Calculated properties

formula; space group; functional; remark; result; measured
triclinic SnEu₃I₈; P1; r2SCAN+rVV10; the magnetic order is undecided; "site magnetic moment (max.) 6.94 μB; net magnetization 0.51 T; energy advantage of parallel spin alignment over the best alternative arrangement 1 meV per magnetic atom"; -
Mn7TeO12; R-3; r²SCAN; the magnetic order is undecided; "site magnetic moment (max.) 3.88 μB; net magnetization 1.31 T; abs(P(E_F)) 100 %; energy advantage of parallel spin alignment over the best alternative arrangement -7 meV per magnetic atom"; -
orthorhombic Rb₃SiTe₄; Cmcm; r2SCAN+rVV10; -; "site magnetic moment (max.) 0.12 μB; net magnetization 0.03 T; abs(P(E_F)) 89 %; energy advantage of parallel spin alignment over the best alternative arrangement 6 meV per magnetic atom"; -
orthorhombic AlCo₃FeSi; Immm; PBE; -; "site magnetic moment (max.) 2.83 μB; net magnetization 1.03 T; abs(P(E_F)) 71 %; energy advantage of parallel spin alignment over the best alternative arrangement 78 meV per magnetic atom"; -
rhombohedral ThMnI₆; R3; r2SCAN+U; the magnetic order is undecided; "site magnetic moment (max.) 4.65 μB; net magnetization 0.00 T; energy advantage of parallel spin alignment over the best alternative arrangement 0.0 meV per magnetic atom"; -
monoclinic CoLaO₃; C2/c; r2SCAN+U; -; site magnetic moment (max.) 2.90 μB; -
hexagonal VRbF₃; P6₃/mmc; r2SCAN+U; -; "site magnetic moment (max.) 2.20 μB; net magnetization 0.00 T; energy advantage of parallel spin alignment over the best alternative arrangement -132 meV per magnetic atom"; -
siderite (FeCO₃); -; r²SCAN; -; "site magnetic moment (max.) 3.43 μB; net magnetization 0.00 T"; ordered moment 5 μB (calcite type, for Fe, neutron diffraction)
rhombohedral Cr₄K₃O₈; R3̄m; PBE; -; "site magnetic moment (max.) 2.28 μB; net magnetization 0.67 T; abs(P(E_F)) 100 %; energy advantage of parallel spin alignment over the best alternative arrangement 0.0 meV per magnetic atom"; -
triclinic RuLaBa₂O₆; P1; r²SCAN; -; "site magnetic moment (max.) 1.56 μB; net magnetization 0.00 T; energy advantage of parallel spin alignment over the best alternative arrangement -15 meV per magnetic atom"; RuLaBa2O6 (P-1): ordered moment 1.96 μB (powder, for Ru, neutron diffraction)
trigonal Mn₂PrAs₃O₁₂; P3; r²SCAN; "4f moments left out; the magnetic order is undecided"; "site magnetic moment (max.) 4.14 μB; net magnetization 0.12 T; energy advantage of parallel spin alignment over the best alternative arrangement -24 meV per magnetic atom"; -
rhombohedral ReAg₂I₆; R3̄; r2SCAN+rVV10; -; "site magnetic moment (max.) 2.02 μB; net magnetization 0.00 T; energy advantage of parallel spin alignment over the best alternative arrangement -37 meV per magnetic atom"; -
rhombohedral FeKF₄; R3̄m; r²SCAN; -; "site magnetic moment (max.) 4.00 μB; net magnetization 0.21 T; energy advantage of parallel spin alignment over the best alternative arrangement -115.5 meV per magnetic atom"; -
orthorhombic Ni₂Ba₁₅P₂; Immm; r²SCAN; -; "site magnetic moment (max.) 0.48 μB; net magnetization 0.01 T; abs(P(E_F)) 18 %; energy advantage of parallel spin alignment over the best alternative arrangement 16 meV per magnetic atom"; -
rhombohedral VPdKF₆; R3; r2SCAN+U; -; "site magnetic moment (max.) 1.52 μB; net magnetization 0.00 T; energy advantage of parallel spin alignment over the best alternative arrangement -4 meV per magnetic atom"; -
cubic RhMnMg₂; Fm3̄m; r²SCAN; -; "site magnetic moment (max.) 4.05 μB; net magnetization 0.00 T; abs(P(E_F)) 0.0 %; energy advantage of parallel spin alignment over the best alternative arrangement -152 meV per magnetic atom"; -